First-principles data

According to r2SCAN+rVV10, Cl3 Rb1 Ti1 (space group #187) has a formation energy of -2.06 eV/atom. Experiment gives Cl3 Rb1 Ti1 (phase not stated) a formation enthalpy of -2.139 eV/atom. At the r²SCAN level, Be1 Si3 U4 (space group #25) shows a formation energy of -0.29 eV/atom. According to r2SCAN+rVV10, TaI3Br2 (space group P-1) has a formation energy of -0.73 eV/atom. At the r2SCAN+rVV10 level, Cu1 Li2 P1 (space group #194) shows a formation energy of -0.62 eV/atom. According to r²SCAN, Rb4 Sn1 (space group #229) has a formation energy of -0.03 eV/atom. According to r²SCAN, W3Re3Be2Si (space group P-62m) has a formation energy of -0.11 eV/atom. According to r2SCAN+rVV10, Br3 K1 Pd1 (space group #62) has a formation energy of -1.03 eV/atom. At the r2SCAN+U level, wulfenite (lead molybdate) (space group #88) shows a formation energy of -1.88 eV/atom. Measurements on PbMoO4 (I41/a) find a formation enthalpy of -1060 kJ/mol (solution calorimetry). At the r²SCAN level, Ga1 Ni4 Zn3 (space group #123) shows a formation energy of -0.29 eV/atom. According to r2SCAN+rVV10, Br3 I1 Nb1 (space group #12) has a formation energy of -0.91 eV/atom. At the PBE level, LiNdSb2 (space group P4/nmm) shows a formation energy of -0.86 eV/atom. At the r2SCAN+rVV10 level, antifluorite potassium oxide (space group #225) shows a formation energy of -1.22 eV/atom. In the lab, K2O (Fm-3m) shows a formation enthalpy of -363 kJ/mol (cubic).